Computed values

At the DFT (PBEsol) level, MgSnP<sub>2</sub> in I-42d (+2.4% uniaxial strain along [110]) shows a lowest ω<sub>opt</sub>(Γ) (< 0 if imaginary) of 81.77 cm⁻¹. According to PET-OMat-S (machine-learned potential), rhombohedral LaGaO3 in R-3c (+1.2% uniaxial strain along [1-100]) has an energy relative to the unstrained structure of 1.077 meV/atom and a σ<sub>uniaxial</sub> (tensile > 0) of 2.351 GPa. At the HSE06 hybrid DFT level, MgAl<sub>5</sub> in P-62m (on the lattice of MgGa5) shows a calculated band gap of 0.00 eV. According to DFT (PBEsol), Ti4AgZn in P4/mmm has an average DOS within approximately ±0.4 eV of the Fermi level of 0.832 states/eV per atom. At the HSE06 hybrid DFT level, Y<sub>3</sub>SiC in Pm-3m shows a K<sub>0</sub> of 91 GPa. At the TPSS level, MoSi in P2<sub>1</sub>3 shows a cell volume per atom of 14.3 Å^3/atom. At the r2SCAN+D3(BJ) level, rock-salt SrSe in Fm-3m (-3.6% biaxial strain in the (001) plane) shows an energy relative to the unstrained structure of 37.20 meV/atom and an average of the two in-plane principal stresses (tension taken as positive) of -5.652 GPa. At the r2SCAN meta-GGA level, SrMg<sub>2</sub>PtPb in I4mm shows a crystallographic density D<sub>x</sub> of 7.075 g/cc and a mean nearest-neighbour (NN) spacing of 2.854 angstrom. According to LC-ωPBE, AlB<sub>2</sub>P<sub>2</sub>As in Imm2 (-0.5% biaxial strain in the (100) plane) has a calculated band gap of 5.72 eV. According to PET-OMat-S (machine-learned potential), GeSb<sub>2</sub>Se<sub>2</sub>Te<sub>2</sub> in R-3m (-1% biaxial strain in the (10-10) plane) has a lowest ω<sub>opt</sub>(Γ) (< 0 if imaginary) of 17.57 cm⁻¹. At the HSE06 hybrid DFT level, Li2CdZnP2 in R3m shows a calculated band gap of 1.84 eV. According to DFT-LDA, YGa<sub>3</sub> in Pm-3m has a cell volume per atom of 18.0 Å^3/atom. At the rSCAN level, Mg<sub>4</sub>SeTe<sub>3</sub> in R3m shows a calculated band gap of 2.50 eV. According to BLYP, SbAlO<sub>2</sub>S in P4mm (remark: without LO-TO splitting) has a highest phonon wavenumber at q = 0 (without LO–TO splitting) of 544 cm⁻¹. According to r2SCAN meta-GGA, Ca<sub>2</sub>Co<sub>2</sub>Ge<sub>2</sub>C in C2/m (remark: without LO-TO splitting) has a highest phonon wavenumber at q = 0 (without LO–TO splitting) of 901 cm⁻¹. According to r2SCAN meta-GGA, Hf<sub>2</sub>TaNbC<sub>4</sub> in Cmmm has a formation energy per atom of -0.94 eV atom⁻¹. According to DFT (PBEsol), BaMn2Sn2 in I4/mmm (remark: doubtful: a reported test of magnetic order or of stability may not show what is said of it) has a lowest ω<sub>opt</sub>(Γ) (< 0 if imaginary) of 25.62 cm⁻¹. According to r2SCAN meta-GGA, MgAl in Cmcm has an average DOS within approximately ±0.2 eV of the Fermi level of 0.403 states/eV per atom, a ħω_p (directional average) of 8.747 eV and a directionally averaged resistivity–mean free path product of 8.383 10⁻¹⁶ Ω m². According to DFT (PBEsol), Na<sub>2</sub>HgTe in Fm-3m has a hole effective mass (harmonic mean over directions) of 0.224 m0, a polycrystalline shear modulus in the Voigt-Reuss-Hill approximation of 15.51 GPa, a VRH Young's modulus of 38.35 GPa, a second-order elastic constant C<sub>11</sub> of 48.71 GPa and a second-order elastic constant C<sub>12</sub> of 11.98 GPa. According to HSE06 hybrid DFT, KNbO<sub>3</sub> in P4mm (remark: without LO-TO splitting) has a highest phonon wavenumber at q = 0 (without LO–TO splitting) of 663 cm⁻¹. In the lab, KNbO3 (orthorhombic perovskite, Amm2) shows a highest zone-centre phonon of 600 cm⁻¹ (ceramic, 300 K, Raman). According to r2SCAN meta-GGA, Ti<sub>3</sub>Si in Pm-3n (on the lattice of V3Si) has a lowest ω<sub>opt</sub>(Γ) (< 0 if imaginary) of 219.4 cm⁻¹. According to r2SCAN+rVV10, Hf<sub>2</sub>SnZrSe<sub>8</sub> in P3m1 has a crystallographic density D<sub>x</sub> of 6.477 g/cc, a mean nearest-neighbour (NN) spacing of 2.685 angstrom, a lattice parameter a of 3.779 angstrom, a lattice constant c of 24.85 angstrom and an average Zr-site bond length (6 nearest neighbors) of 2.690 angstrom. According to r2SCAN meta-GGA, CaAlF6 in Fm-3m (+1.5% uniaxial strain along [111]) (remark: without LO-TO splitting) has a highest phonon wavenumber at q = 0 (without LO–TO splitting) of 599 cm⁻¹. According to MACE-MPA-0 (machine-learned potential), La<sub>2</sub>NiSb in Amm2 has a K<sub>0</sub> of 49 GPa.